DFT results

1. ScHfZn4 [F-43m]: r2SCAN rigidity modulus 67 GPa, modulus of elasticity 166 GPa
2. rhombohedral SrLaAsTe [R3m]: r2SCAN+rVV10 B_0 50 GPa
3. monoclinic LiTi16Ta5C14O9 [Cm]: r2SCAN formation energy -1.65 eV/atom
4. hexagonal Co2Ni3Te [P63/m]: r2SCAN B_0 119 GPa
5. tetragonal cobalt aluminate (CoAl2O4) [P4122]: r2SCAN+U+rVV10 calculated energy band gap 3.10 eV; vs measured: CoAl2O4 (Fd-3m): band gap = 3.9 eV (powder, nanostructure, diffuse reflectance)
6. Y7CdF23 [Pm]: r2SCAN formation energy -4.25 eV/atom
7. HfCoP [Pnma]: r2SCAN+rVV10 B_0 225 GPa
8. W4Pd2C3 [P63/mmc], (0001) surface: r2SCAN vacuum work function 4.02 eV
9. monoclinic B4O3N2 [Cm]: r2SCAN atomic volume 9.7 Å3/atom
10. cubic RbKSn2O3 [P213]: r2SCAN+rVV10 density 4.53 g/cm³, energy above the convex hull of competing phases 4 meV per atom, E_coh per atom 4.08 eV/atom
11. monoclinic Sc2Ti3C4 [C2/m]: r2SCAN B_0 162 GPa
12. triclinic BiAs3O6 [P-1]: r2SCAN rigidity modulus 13 GPa, modulus of elasticity 32 GPa
13. orthorhombic Rb3TaO4 [Pnma]: r2SCAN density 4.78 g/cm³, energy above the convex hull of competing phases -93 meV per atom, E_coh per atom 5.11 eV/atom
14. cubic NiCuZn2(1 1 0) [Fm-3m], sites: 1: RPA, on RPBE's structures (remark: relaxed again to a volume 8% larger than its try's) ΔE_H* (RPA) -0.36 eV
15. Cd2SCl2 [P-3m1]: HSE06+D3 atomic volume 22.3 Å3/atom
16. Na3Mg4CdOF11 [Pm]: r2SCAN electronic part of the relative permittivity at the r²SCAN level 2.17